Calculated properties

Formula  Symmetry  System  Theory  Remark  Result  experimental value
orthorhombic Fe5Si3  Cmmm, #65  -  DFT-PBEsol  -  V/N 10 Å³/atom  Fe5Si3 (P63/mcm): volume 11.58 Å³/atom (diffraction)
monoclinic Co6Al7Ga  Pm, #6  -  DFT-HSE06  -  D(E) averaged from about 0.4 eV below to about 0.4 eV above E_F 0.461 states/eV per atom  -
orthorhombic Pd13Cu3  Amm2, #38  Ni_{Pd} (site 3 of 7), 1 in 26  DFT-r2SCAN  -  lattice parameter a 7.712 Å; b-axis length 7.642 Å; c-axis lattice parameter 7.732 Å; ⟨d⟩ from the doped site to its 12 NNs 2.679 Å; change in cell volume per atom -0.760 %  -
orthorhombic AgHgSBr  Pmma, #51  -  DFT-PBEsol  -  calculated maximum bandgap in the neighbourhood of the Fermi energy 1.214 eV; calculated E_LUMO − E_HOMO 1.214 eV  -
Zr2TiGaC  Cmcm  -  DFT-r2SCAN  -  formation energy from the elements -0.8 eV/atom  -
Sc6HfZrO12  Pm  -  DFT-PBEsol  -  bulk elastic modulus 201 GPa  -
tetragonal Ca2CuFeO3Se(100) surface  P4/nmm, #129  5.7 Å film  DFT-PBEsol  -  mean NN distance 2.097 Å; distance between the top and bottom atomic planes of the slab 4.518 Å; minimum atomic pair distance r_min 1.846 Å  -
tetragonal W2Pt6CuAg3  I4mm, #107  -  OFR2  doubtful: it includes the strain energy of another functional's geometry  energy of mixing ΔE_mix (reference states: WPt3Cu2 and WPt3Ag2, both in space group P4/mmm) 16.05 meV/atom  -